PtZnGe [Pnma, #62] by r²SCAN -> G 39 GPa, tensile modulus 107 GPa
MnFeGa [Pnma, #62], j: 0.3, double counting: fixed, bands: r2scan, kelvin: 600, wavelength: 5000 by r2SCAN+DMFT at 600 K with J = 0.3 eV and a fixed double counting, paramagnetic, from the conductivity under 0.5 eV -> plasma energy ħω_p from σ_1(ω) below 0.5 eV in dynamical mean-field theory 4.39 eV
Hf2CSb [P63/mmc, #194] by Eliashberg theory (on r2SCAN's linear response, with PBEsol's spin-orbit correction) -> r2SCAN λ⟨ω²⟩ with spin-orbit correction where applied 364 meV², ω_log 15.0 meV
HgZnS2 (11-20) surface [R3m, #160] by r2SCAN+rVV10 -> ionization energy 5.90 eV
LaPd2O4 [I41/a, #88] by r²SCAN -> D_calc 7.61 g/cm^3, formation energy with respect to competing phases -33 meV/atom, atomization energy per atom 5.12 eV atom⁻¹, density of states at the Fermi energy 0.54 per eV per atom
NdCu4Hg [F-43m, #216], gap: HSE06, wavelength: 365, period: 100, width: 30, height: 150 by PBEsol, with independent particles -> thin-film refractive index (n) at λ = 365 nm 1.91, thin-film extinction coefficient (k) at λ = 365 nm 2.51
Ta2Mo [I4/mmm, #139] by isotropic Eliashberg theory in r2SCAN -> isotropic Eliashberg T_c 3.4 K
Co2SbTe2 [P63/mmc, #194] by r2SCAN+rVV10 -> mean atomic volume 20.2 Å3/atom
NaLiS [P4/nmm, #129] by the Bethe-Salpeter equation for an X-ray absorption spectrum (on r2SCAN's bands) -> S K-edge XANES first-peak cross section (BSE) 0.25 Mb
ScSbS3 [P21/m, #11] by r2SCAN's bands fitted to HSE06's (with spin-orbit coupling) -> E_g of the adopted band structure in HSE06 with spin-orbit interaction 1.44 eV
CaZn5 [P6/mmm, #191] by r²SCAN -> heat of formation -0.27 eV atom⁻¹ [experiment: formation enthalpy -33 kcal/mol (hexagonal, 298 K)]
YRhGa3Ge (111) surface [Cmcm, #63] by r²SCAN -> surface formation energy 1.14 J m-2
MgZnTeSe [R3m, #160] by r²SCAN -> calculated direct gap E_g^dir 2.17 eV
AgAl3As2Te2 [P-4m2, #115] by full matrix elements in PBEsol, on HSE06's bands -> electron mobility μ_e (full matrix elements) 190 cm2/V·s
Cu5VO6(AsO4) [P21/c, #14] by r2SCAN+U (remark: the magnetic order is undecided) -> magnetization M 0.06 μB/atom
arsenopyrite-type RuSbTe by r²SCAN -> D_calc 8.70 g/cm^3, formation energy with respect to competing phases 18 meV/atom, atomization energy per atom 4.06 eV atom⁻¹ [experiment: density 8.87 g/cm³ (arsenopyrite type, 298 K, X-ray density)]
Pd32Ga3Te9 [R3] by r²SCAN -> D_calc 10.87 g/cm^3, formation energy with respect to competing phases 8 meV/atom, atomization energy per atom 3.99 eV atom⁻¹, density of states at the Fermi energy 0.38 per eV per atom
monocalcium aluminate (CaAl2O4) [P21/m, #11] by r2SCANh -> mean atomic volume 10.2 Å3/atom [experiment: CaAl2O4 (P21/c): volume 12.76 Å³/atom (diffraction)]
TiSn4O10 [P42/mnm, #136] by HSE06 -> heat of formation -1.97 eV atom⁻¹
Cu4(SO4)Te [P213] by MS2 -> magnetization M 0.00 μB/atom
ScRu3Al2 [Cmmm, #65] by r²SCAN (remark: the magnetic order is undecided) -> magnetization M 0.08 μB/atom
ZrFe4Al [F-43m, #216] by r2SCAN, Reuss's bound at 300 K -> r2SCAN Reuss-averaged bulk modulus at room temperature 113.3 GPa
Ga8BiAs7 [F-43m, #216] by r²SCAN -> maximum directional lattice thermal conductivity at room temperature from the Boltzmann transport equation with r2SCAN 18.44 W m⁻¹ K⁻¹
Y3GaO6 [Cmc21, #36], temperature: 300 by HSE06 -> largest eigenvalue of the κ_l tensor at room temperature (HSE06 + BTE) 6.22 W m⁻¹ K⁻¹, κ_L,avg (300 K, isotopically pure, BTE, HSE06) 4.79 W m⁻¹ K⁻¹, four-phonon scattering fraction for heat-carrying phonons at room temperature (BTE, HSE06) 5.8 %, phonon mean free path at 50% cumulative lattice thermal conductivity at room temperature (BTE, HSE06) 36.6 nm, 300 K lattice thermal conductivity (LTC) along a from the Peierls–Boltzmann equation using HSE06 4.64 W m⁻¹ K⁻¹, κ_L along b at room temperature (BTE, HSE06) 3.50 W m⁻¹ K⁻¹
Cu2CdSiTeS3 [Pmn21, #31] by HSE06 -> calculated direct gap E_g^dir 1.78 eV
scheelite zirconium germanate by r2SCAN, of the electrons alone, at long wavelengths -> birefringence Δn 0.059, n 2.131
Th5Pd2 [C2/c, #15] by r²SCAN -> ħω_p (r²SCAN) 2.43 eV, r2SCAN resistivity of a square wire of width 8 nm at room temperature 171.4 μΩ·cm, phonon-limited resistivity at 77 K from the Ziman formula (r2SCAN) 36.00 μΩ·cm, Drude momentum relaxation time at room temperature calculated with r²SCAN 5.3 fs, phonon-limited (1/ρ)(dρ/dT) at room temperature from r2SCAN 0.339 % per K, ρ_max/ρ_min over crystal directions in r2SCAN 1.25
NaAuTe [P63/mmc], (11-22) surface by r2SCAN+rVV10 -> surface formation energy 0.39 J m-2
Mn5Ga6 [C2/m] by r2SCAN+DMFT at 600 K with a fixed double counting -> relative change in resistivity for a tenfold reduction in the assumed scattering rate 2 %, thermoelectric power factor S²σ of the paramagnetic phase at 600 K from DMFT 0.0 μW/(cm K²), κ_el (DMFT, PM phase, T = 600 K) 7.6 W m⁻¹ K⁻¹
rhombohedral aluminum carbide by Boltzmann equation in r2SCAN+rVV10 -> wave-like tunneling fraction of the lattice thermal conductivity at room temperature from the Boltzmann transport equation with r2SCAN 1.16 %, max/min LTC anisotropy at room temperature (DFT-r2SCAN + BTE) 1.02, 300 K lattice thermal conductivity (LTC) in the lowest-κ direction from r2SCAN Boltzmann transport calculations 28.79 W m⁻¹ K⁻¹, r2SCAN BTE mode-averaged phonon linewidth normalized by frequency at room temperature 1.17 %, average lattice thermal conductivity at room temperature (r2SCAN+rVV10) 29.3 W m⁻¹ K⁻¹
Bi2Ti4O11 [C2/m] by HSE06 -> heat of formation -2.60 eV atom⁻¹
Mg2CdZnS4 [I-42m, #121] by r²SCAN -> maximum directional lattice thermal conductivity at room temperature from the Boltzmann transport equation with r2SCAN 10.93 W m⁻¹ K⁻¹